First-principles data

crystal; symmetry; system; lab value; theory; remark; result
SiGe; P63/mmc, No. 194; -; -; PBE0@PBE; -; calculated smallest direct gap 1.949 eV
TiVGe2; R-3m; -; -; PET-MAD-S 1.6 (machine-learned potential); -; lowest optical phonon at the zone centre (negative if imaginary) 203.2 cm⁻¹
PtNiCu2; R3m, No. 160; +1% equibiaxial strain in (10-10); -; MACE-MPA-0 (machine-learned potential); -; volume 13 Å³ per atom
Na4Ti3Mn2O12; P-3; -; -; PBE+U; -; "lattice constant a 5.315 Å; lattice constant c 9.519 Å"
Ga2PAs; R3m; on the lattice of In2PAs; unstrained Ga2PAs (alloy, F-43m): band gap 2.0 eV (300 K); hybrid DFT (HSE06); -; calculated band gap 0.0 eV
manganese(II) chromite; I41md, No. 109; -; MnCr2O4 (spinel, Fd-3m): saturation moment per atom 0.171 μB (net moment below Curie temperature, conical spiral structure); HSEsol; -; magnetic moment 0.0 μB per atom
RuCoSi4; P4/mmm, No. 123; -; -; PET-OMat-S (machine-learned potential); -; "elastic constant C44 72.77 GPa; Poisson's ratio (Hill average) 0.369; longitudinal speed of sound in a polycrystal 6.346 km/s; transverse speed of sound in a polycrystal 2.896 km/s; elastic Debye temperature 402.5 K"
normal spinel magnesium orthostannate; Fd-3m, No. 227; -; -; DFT (r2SCAN); -; volume 11 Å³ per atom
ZnSiN2; R3m; -; -; PET-MAD-S 1.6 (machine-learned potential); -; bulk modulus 186 GPa
HfCoSi2; Pmmm, No. 47; in the HfTiSi2 lattice; -; DFT (PBE); -; magnetic moment 0.2 μB per atom
MgSnN2; R3m; +3% uniaxial strain along [0001]; -; revPBE+D3(BJ); -; "energy relative to the unstrained cell 8.053 meV/atom; uniaxial stress, positive in tension 6.255 GPa"
B20 RuGe; P213, No. 198; +1.5% biaxial strain in (001), no Poisson relaxation; -; DFT (PBEsol); without LO-TO splitting; highest zone-center phonon 291 cm⁻¹
BaCaTiO4; I4mm, No. 107; -; -; MACE-MPA-0 (machine-learned potential); -; lowest optical phonon at the zone centre (negative if imaginary) -93.83 cm⁻¹
ScInAl2N4; P3m1, No. 156; -3% equibiaxial strain in (10-10); -; DFT (PBEsol); -; "lattice constant c 10.31 Å; density 4.599 g/cm³; mean distance to the nearest neighbour 1.940 Å; shortest distance from In to its first shell of neighbours 2.067 Å; longest distance from In to its first shell of neighbours 2.177 Å; strain normal to the (10-10) plane 2.739 %"
Ti2PtNiSn2; R3m, No. 160; -; -; DFT (PBEsol); -; "density 8.937 g/cm³; mean distance to the nearest neighbour 2.558 Å; lattice constant a 4.254 Å; lattice constant c 20.88 Å; mean distance from the Ti site to its first shell of neighbours 2.755 Å"
cubic hafnium(IV) oxide; -; -; HfO2 (phase not stated): band gap 6.0 eV; GW (G₀W₀@PBE); -; calculated band gap 5.2 eV